Cd4Hg2S4TeSe (space group P1) / HSE06 hybrid DFT / calculated energy band gap 1.07 eV
eta-AuSn4 (space group Ccce), +0.8% biaxial strain in the (010) plane / r2SCAN meta-GGA / lowest optical phonon frequency at Γ (imaginary shown as negative) 30.04 cm^-1
intermetallic Ta4NiPd5 (space group Cmmm) / DFT-LDA / average DOS within approximately ±0.2 eV of the Fermi level 0.699 states/eV per atom
thortveitite-type indium disilicate, -0.8% uniaxial deformation along [010] / r2SCAN meta-GGA / longest In–neighbour distance in the first coordination sphere 2.253 Å / avg. transverse strain εT 0.253 %
intermetallic Hf4PtCo (space group P4/mmm) / HSE06 hybrid DFT / polycrystalline shear wave velocity 2.252 km/s / θD^el 279.7 K
ZnBe4Se2Te3 (space group I-4m2) / DFT (PBEsol) / volume per atom 21.0 Å^3/atom
lanthanum yttrium copper oxide LaYCu2O6 (space group R32) / HSE06 hybrid DFT / maximum phonon frequency at Γ (simulation cell) 599.8 cm^-1
intermetallic TiNiCuZn (space group F-43m) / PET-OMat-S (machine-learned potential) / longitudinal sound velocity vl (polycrystalline) 5.081 km/s / polycrystalline shear wave velocity 2.302 km/s / θD^el 328.3 K
Cs2Ga2As2O (space group C2/m) / SevenNet-l3i5 (machine-learned potential) / Hill shear modulus 9.13 GPa / Young's modulus E in the Hill approximation 23.65 GPa / polycrystalline Poisson's ratio ν (Hill average) 0.295 / longitudinal sound velocity vl (polycrystalline) 2.561 km/s / polycrystalline shear wave velocity 1.380 km/s / θD^el 150.6 K
InB3N4 (space group P-43m) / DD-RSH-CAM / calculated energy band gap 5.18 eV
AlB2-type scandium diboride / DFT (PBEsol) / average DOS within approximately ±0.4 eV of the Fermi level 0.295 states/eV per atom / direction-averaged Drude plasma frequency 5.686 eV / ħω_p,ab 5.818 eV / bare c-axis plasma frequency ωp,c 5.412 eV / bulk resistivity × MFP, directional mean 9.602 10⁻¹⁶ Ω m² / (ρλ)_ab 9.071 10⁻¹⁶ Ω m²
intermetallic BaIrNiZn (space group R3m) / MACE-MPA-0 (machine-learned potential) (remark: without LO-TO splitting) / maximum zone-center phonon frequency (no LO-TO splitting) 208 cm^-1
intermetallic Ta3Ir (space group Pm-3n) / DFT (PBEsol) / heat of formation -0.48 eV/atom
HgSb2Se2Cl2 (space group C2/m) / r2SCAN meta-GGA / minimum first-shell distance around Se 2.642 Å / longest Se–neighbour distance in the first coordination sphere 2.787 Å
Al2BAs3 (space group I-4m2), 8 GPa / rSCAN / volume per atom 18.2 Å^3/atom
zinc-blende BP (space group F-43m), +4.5% shear strain between [110] and [001] / PBEsol+D3(BJ) / E_strain 13.88 meV/atom / shearing stress (τ) 8.739 GPa
WSTe (space group R3m), -1% (0001) biaxial strain / r2SCAN+D3(BJ) / strain along the (0001) plane normal 0.508 %
TaNb6Zn (space group Pm-3) / HSE06 hybrid DFT / lowest optical phonon frequency at Γ (imaginary shown as negative) 89.26 cm^-1
Ge4SSeTe2 (space group R3m), under biaxial strain of -1.5% in the (0001) plane, other dimensions fixed / DFT (PBEsol) (remark: without LO-TO splitting) / maximum zone-center phonon frequency (no LO-TO splitting) 231 cm^-1
CdPt5As (space group P4/mmm) / r2SCAN meta-GGA (remark: without LO-TO splitting) / maximum zone-center phonon frequency (no LO-TO splitting) 226 cm^-1
AuGeTe4 (space group C2/m), -2.4% biaxial strain in the (010) plane / r2SCAN meta-GGA (remark: without LO-TO splitting) / maximum zone-center phonon frequency (no LO-TO splitting) 154 cm^-1
LiTaRuSn (space group F-43m) / DFT (PBEsol) / hole effective mass mh* harmonically averaged over directions 0.612 m_e / Hill shear modulus 82.60 GPa / Young's modulus E in the Hill approximation 214.2 GPa / second-order elastic constant C11 250.6 GPa / second-order elastic constant C12 137.9 GPa
γ′-tetracobalt nitride, +0.8% (001) biaxial strain / r2SCAN+rVV10 / net magnetic moment μ 1.35 μB/atom
TiSiC2 (space group R3m), +2% biaxial strain in the (0001) plane / HSE06 hybrid DFT / calculated smallest valence-to-conduction band gap at the same k-point 1.935 eV / E_strain 12.05 meV/atom / half-trace of the in-plane stress tensor (compression negative) 8.052 GPa
Zr3S2Se4 (space group R3) / GFN1-xTB (tight binding) (remark: doubtful: it relaxed to a cell whose proportions differ from the given one's by over 8%) / bulk modulus B0 41 GPa
CaPtCN (space group P4/nmm) / MACE-MPA-0 (machine-learned potential) / volume per atom 13.3 Å^3/atom
TlAsF6 (space group R-3), +3% biaxial strain in the (11-20) plane / r2SCAN meta-GGA / c 7.751 Å / calculated density 5.177 g/cm³ [measured: unstrained TlAsF6 (R-3): a = 7.508, c = 7.674 Å (single crystal, 200 K, single-crystal X-ray diffraction)]
LaHBrI (space group R3m), 2 GPa / HSE06+D3 (remark: without LO-TO splitting) / maximum zone-center phonon frequency (no LO-TO splitting) 1018 cm^-1
CuAgGe2N2O2 (space group Pm) / TASK / calculated smallest valence-to-conduction band gap at the same k-point 2.305 eV
Zr4LiCu (space group Cmmm) / DFT (PBEsol) (remark: without LO-TO splitting) / maximum zone-center phonon frequency (no LO-TO splitting) 415 cm^-1
intermetallic HfV5 (space group P-3m1), at the lattice parameters of NbV5 / DFT (PBEsol) / c-axis resistivity–mean free path product 6.002 10⁻¹⁶ Ω m²
zinc tantalum nitride Zn2TaN3 (space group Cmc2_1) / PET-OMat-S (machine-learned potential) / heat of formation -0.56 eV/atom